Calculated properties

- Tl6SeI4 (P4/mnc): MS2 length of lattice vector a 9.206 Å, c-axis lattice parameter 9.726 Å; vs observed: a = 9.178, c = 9.675 Å (diffraction)
- hexagonal cerium cobalt boride CeCo3B2 (P6/mmm, #191): DFT-HSE06 length of lattice vector a 5.234 Å, c-axis lattice parameter 2.948 Å; vs observed: a = 5.061 Å (298 K)
- hcp holmium: vdW-DF3-opt2 length of lattice vector a 3.538 Å, c-axis lattice parameter 5.508 Å; vs observed: a = 3.58, c = 5.62 Å (hcp, 298 K)
- α-niobium(IV) oxide: LAK length of lattice vector a 13.842 Å, c-axis lattice parameter 6.052 Å; vs observed: a = 13.696, c = 5.981 Å (diffraction)
- hexagonal Hg3AsS4Cl (P63mc, #186): vdW-DF-cx length of lattice vector a 7.477 Å, c-axis lattice parameter 8.855 Å; vs observed: a = 7.45, c = 9.022 Å (single crystal, 293 K, single-crystal X-ray diffraction)
- monoclinic potassium copper sulfide KCu3S2 (C2/m, #12): r²SCAN+D3 length of lattice vector a 14.402 Å, b 3.835 Å, c-axis lattice parameter 8.122 Å, angle β between lattice vectors a and c 113.03 deg; vs observed: a = 14.773, b = 3.946, c = 8.182 Å (single crystal, X-ray diffraction, on the paper's own axes)
- trigonal elemental selenium (P3221, #154): r²SCAN0 length of lattice vector a 4.683 Å, c-axis lattice parameter 4.873 Å; vs observed: a = 4.366, c = 4.959 Å (hexagonal (hP3))
- tetragonal yttrium chromate(V) (YCrO4) (I41/amd, #141): optB86b-vdW length of lattice vector a 7.115 Å, c-axis lattice parameter 6.248 Å; vs observed: a = 7.112, c = 6.251 Å (diffraction)
- orthorhombic europium manganite (EuMnO3) (Pnma, #62): DFT-r2SCAN length of lattice vector a 5.417 Å, b 7.674 Å, c-axis lattice parameter 5.395 Å; vs observed: a = 5.866, b = 7.448, c = 5.34 Å (diffraction, on the paper's own axes)
- monoclinic CsSbSe2 (P21/c, #14): optB86b-vdW length of lattice vector a 7.556 Å, b 10.152 Å, c-axis lattice parameter 7.512 Å, angle β between lattice vectors a and c 102.73 deg
- beryllonite (sodium beryllium phosphate): BLYP length of lattice vector a 8.295 Å, b 7.961 Å, c-axis lattice parameter 16.660 Å, angle β between lattice vectors a and c 119.75 deg
- B33 PdZr: DFT-r2SCAN length of lattice vector a 3.369 Å, b 10.413 Å, c-axis lattice parameter 4.338 Å